First-principles data

| Crystal | Space group | Case | Functional | Remark | Result | lab value |
|---|---|---|---|---|---|---|
| TiIrSi₂ (010) surface | No. 11 | slab thickness = 8.0 Å | GGA-PBE | - | workfunction 4.77 eV | - |
| In₂GaAl₂N₅ | No. 160 | - | GGA-PBE | - | lattice parameter a 3.307 Å; lattice parameter c 41.03 Å | - |
| NbCrGe (101̄0) surface | No. 189 | slab thickness = 11.6 Å | GGA-PBEsol | doubtful | surface energy σ 2.76 J/m2 | - |
| In3Ga3S2Se4 | - | sheet | PBE+D3 | - | calculated width of the largest electronic gap close to E_F 1.825 eV; calculated HOMO-LUMO energy gap ΔE_HL 1.825 eV | - |
| ordered Ba₀.₅Sr₀.₅O | No. 123 | Y_Ba, substituted fraction x = 1/8 | vdW-DF-cx | doubtful: the moment doesn't fit the electron count, so bands are partly filled on this k-mesh | net spin magnetic moment per cell 0.778 Bohr magnetons; maximum site-projected spin moment 0.055 Bohr magnetons | - |
| TiSb₂ | No. 140 | - | GGA-PBEsol | - | average volume per atom 21.0 Å^3/atom | volume = 21.42 Å³/atom (293 K, diffraction) |
| PbSb2Te4 | - | sheet | LAK | - | electron effective mass 0.12 mₑ | - |
| Mo2SSe2Te | P21/m | - | DFT-LDA | doubtful: it includes the strain energy of another functional's geometry | ΔE_f -0.67 eV atom⁻¹ | - |
| Ag₃Pb₃AuSb | No. 25 | Bi_Sb, substituted fraction x = 1/4 | r²SCAN | - | density of states N(E) averaged over approximately E_F ± 0.4 eV 0.374 states/eV per atom | - |
| Al₂AsBi (112̄0) surface | No. 156 | slab thickness = 12.8 Å | GGA-PBE | - | E_vac − E_VBM 4.41 eV | - |
| ordered Zr₀.₇₅Ti₀.₂₅O₂ | No. 121 | neutral V_Zr (8-fold site), 24-atom supercell, elemental reference states | GGA-PBEsol | - | defect formation enthalpy ΔH_f 16.68 eV | - |
| IrCoAl₂ | - | (110) thin film, thickness ≈ 8 Å, Ti substituted for the outermost Al | GGA-PBEsol | - | density of states N(E) averaged over approximately E_F ± 0.2 eV 0.781 states/eV per atom | - |